| Crystal | Space group | Case | Functional | Volume per atom [A^3/atom] | expt. |
|---|---|---|---|---|---|
| TiTaFe<sub>2</sub> | Fm-3m | - | PBEsol | 13.1 | - |
| Ru<sub>2</sub>Ni | P4/nmm | - | PET-MAD-S 1.6 (machine-learned potential) | 12.5 | - |
| Y<sub>3</sub>NiO<sub>6</sub> | Cmc2<sub>1</sub> | - | PBE+U | 13.4 | - |
| Cs<sub>2</sub>TiF<sub>6</sub> | P-3m1 | - | PBEsol | 18.2 | volume 18.59 Å³/atom (295 K, diffraction) |
| rutile TiO<sub>2</sub> | P4<sub>2</sub>/mnm | under biaxial strain of +1.5% in the (100) plane | GFN1-xTB (tight binding) | 9.4 | unstrained TiO2 (P42/mnm): volume 10.40 Å³/atom (diffraction) |
| CdHgZnTe<sub>3</sub> | P3m1 | - | r²SCAN | 33.1 | - |
| Pb<sub>2</sub>AlTaO<sub>6</sub> | Fm-3m | - | PBE | 12.4 | - |
| SnSi3Ge4 | P-4m2 | -1.6% uniaxial strain along [001] | r²SCAN | 22.8 | - |
| TiRuO3 | R3c | at 5 GPa | PBEsol | 9.8 | - |
| Au<sub>5</sub>Bi | R32 | under uniaxial strain of +0.8% in the [1-100] direction | PBE | 20.1 | - |
| SnGe6Si | P3m1 | +3% uniaxial strain along [0001] | PET-MAD-S 1.6 (machine-learned potential) | 24.5 | - |
| Ti<sub>3</sub>S<sub>2</sub>Se<sub>4</sub> | P3m1 | - | LDA | 19.2 | - |
| NbTaV<sub>2</sub>O<sub>8</sub> | Pm | - | PBE | 11.3 | - |
| Mg<sub>2</sub>AsCl | R3m | under biaxial strain of -3% in the (0001) plane | PET-OMat-S+D3(BJ) (machine-learned potential) | 24.7 | - |
| Ru7B3 | P63mc | +1% biaxial strain in the (10-10) plane | r²SCAN | 11.5 | unstrained Ru7B3 (P63mc): volume 11.37 Å³/atom (diffraction) |
| MoB | I4<sub>1</sub>/amd | under uniaxial strain of +1% in the [110] direction | PBEsol | 10.2 | unstrained MoB (I41/amd): volume 10.23 Å³/atom (diffraction) |
| ordered Si<sub>1.5</sub>Ge<sub>0.5</sub>C | P3m1 | under an applied pressure of 4 GPa | PBEsol | 12.5 | - |
| Mg<sub>7</sub>SSe<sub>6</sub> | Imm2 | - | PBE+D3(BJ) | 25.9 | - |
| CuIn<sub>4</sub> | C2/m | under an applied pressure of 1.5 GPa | PBEsol | 21.7 | - |
| LaScAl2O6 | Imm2 | +1% uniaxial strain along [001] | PBE | 10.6 | - |
| PtNiSi<sub>2</sub> | P4mm | - | r²SCAN | 13.1 | - |
| ordered Ge<sub>0.75</sub>Si<sub>0.25</sub>O<sub>2</sub> | Cmmm | under biaxial strain of +0.5% in the (100) plane | PET-OMat-S (machine-learned potential) | 9.4 | - |
| Ta<sub>2</sub>Mo<sub>2</sub>Co<sub>11</sub>Ni | Amm2 | under biaxial strain of -1.5% in the (001) plane | MACE-MPA-0 (machine-learned potential) | 11.7 | - |
| SrMgS<sub>2</sub> | P4/mmm | - | PBEsol | 22.7 | - |